DFT results

trigonal InGa2N2As in P3m1, no. 156, at 15 gigapascals; r2SCAN+D4; electronic density of states near the Fermi level (within about 0.2 eV) 0.067 states/eV per atom
ScHfAu2 in Fm-3m; PET-OMat-S (machine-learned potential); arithmetic mean of the Voigt and Reuss shear moduli 31.41 GPa; E_VRH 86.84 GPa; elastic constant C11 172.8 GPa; elastic constant C12 85.74 GPa; elastic constant C13 110.3 GPa; elastic constant C33 148.5 GPa
rhombohedral PbBi2SnO6 in R3, no. 146; PBEsol; formation energy -1.3 eV/atom
hexagonal CsAcS2 in P6_3/mmc, no. 194; PBEsol; static εr 12
trigonal Cd3Zn3S5Se in P3m1, no. 156; PBEsol; calculated E_gap 1.2 eV
orthorhombic CdHg3S3Te in Pmn2_1, no. 31; HSEsol; calculated E_gap 0.6 eV
TaPtCu4 in F-43m; SevenNet-l3i5 (machine-learned potential); average volume per atom 13 Å3/atom
Al3GaSe6 in Cm; r2SCAN; average distance from Ga to its 4 nearest neighbors 2.432 angstrom; average distance from Al to its 4 nearest neighbors 2.412 angstrom
orthorhombic Ca2Mg2SnGe in Imma, no. 74; SCAN+rVV10 (remark: doubtful: it includes the strain energy of another functional's geometry); formation energy -0.6 eV/atom
rhombohedral Ti3NbRu in R3m, no. 160; rev-vdW-DF2; electronic density of states near the Fermi level (within about 0.4 eV) 1.117 states/eV per atom; formation energy referenced to the R-3m phases of Ti4Ru and Nb4Ru -6.027 meV/atom
Rb2PdF5 in P4/mmm, at 5 GPa; PBEsol; average volume per atom 16 Å3/atom
tetragonal PbVO2H in P4/mmm, no. 123, using the BaVO2H cell parameters; AM05; electronic density of states near the Fermi level (within about 0.2 eV) 0.454 states/eV per atom; spin polarisation near the Fermi level 48.97 %; highest spin magnetic moment among all atomic sites 1.515 Bohr magnetons
cubic Ba2RuZnO6 in Fm-3m, no. 225, +1% strain applied along the [111] axis; HSE06 (remark: not the ground state); net magnetic moment μ 0.2 μB per atom
cubic Ba2ZnGe in Fm-3m, no. 225, using the Ba2ZnSn cell parameters; PBEsol (remark: without LO-TO splitting); highest Γ-point phonon frequency 91 cm-1
chalcopyrite CuInSe2 in I-42d, no. 122, +1.6% equibiaxial strain in (110); PBEsol (remark: without LO-TO splitting); highest Γ-point phonon frequency 205 cm-1 [experimental value: unstrained CuInSe2 (I-42d): highest zone-centre phonon = 212 cm⁻¹ (unpolarised far-infrared reflectivity)]
rock-salt TiN in Fm-3m, no. 225, +1.5% equibiaxial strain in (001); MEAM (force field); average volume per atom 10 Å3/atom [experimental value: unstrained TiN (Fm-3m): volume = 9.51 Å³/atom (diffraction)]
YPd2Sn in Fm-3m, at 5 GPa; AM05 (remark: without LO-TO splitting); highest Γ-point phonon frequency 188 cm-1
rhombohedral CdSiF6 in R-3, no. 148, biaxially strained by +2% in the (10-10) plane, cell otherwise fixed; HSE06; calculated minimum direct band gap 7.468 eV; strain energy Es 2.198 meV/atom; mean in-plane normal stress in the tension-positive convention 1.243 GPa
tetragonal Pd4Zn2CdSn in P4/mmm, no. 123; LDA; calculated E_gap 0.0 eV
orthorhombic Cd4HgS4Te in Imm2, no. 44, +1% equibiaxial strain in (001); DD-r2SCANH+SOC; calculated minimum direct band gap 1.252 eV
Au2In2SnSb in R3m; HSE03; calculated E_gap 0.0 eV
tetragonal CdTaN2 in P4/mmm, no. 123; PET-OMat-S (machine-learned potential); elastic constant C44 89.60 GPa; Poisson's ratio (Voigt–Reuss–Hill average) 0.310; speed of sound (longitudinal, polycrystalline) 5.760 km/s; aggregate shear-wave velocity VS 3.020 km/s; Debye temperature from elastic constants 440.3 K
Nb2TaMo3 in Cmm2; vdW-DF3-opt1; electronic density of states near the Fermi level (within about 0.2 eV) 0.706 states/eV per atom
SrHg2In2 in I4/mmm; r2SCAN; average volume per atom 27 Å3/atom
monoclinic CaPbSn2Te4 in P2/m, no. 10; PBEsol (remark: without LO-TO splitting); highest Γ-point phonon frequency 168 cm-1
ReInAl2 in I4/mmm, on the lattice of MnInAl2; WC; electronic density of states near the Fermi level (within about 0.2 eV) 0.623 states/eV per atom; average Fermi velocity 3.398 10⁵ m/s
Zn4SSe2Te in Amm2; PBEsol (remark: doubtful); mean high-frequency relative permittivity 7.719; mean κ_lat (T = 300 K) 10.16 W/mK; direction-averaged lattice contribution to the thermal conductivity at 300 K with every element isotopically pure 10.53 W/mK; orientationally averaged refractive index in the long-wavelength limit 2.778
trigonal Ba2CdO3 in P-3m1, no. 164; HSE06; calculated minimum direct band gap 3.598 eV
rhombohedral GaAl3PSb3 in R3m, no. 160; PET-MAD-S 1.6 (machine-learned potential); softest optical mode frequency at q = 0 (negative if unstable) 43.46 cm-1
monoclinic Ag2Ga2S3Te in C2, no. 5, +1.5% equibiaxial strain in (001); LDA; strain energy Es 2.475 meV/atom; mean in-plane normal stress in the tension-positive convention 1.183 GPa
orthorhombic FeGa in Cmcm, no. 63; r2SCAN (remark: not the ground state); formation energy 0.1 eV/atom
rhombohedral HgHfCl6 in R-3, no. 148; r2SCAN; unit cell dimension a 6.372 angstrom; length of lattice vector c 17.54 angstrom; density ρ 4.781 g cm⁻³; average nearest-neighbor distance 2.486 angstrom; shortest Cl–neighbor distance in the first coordination shell 2.458 angstrom; longest center-to-vertex distance in the Cl coordination polyhedron 2.689 angstrom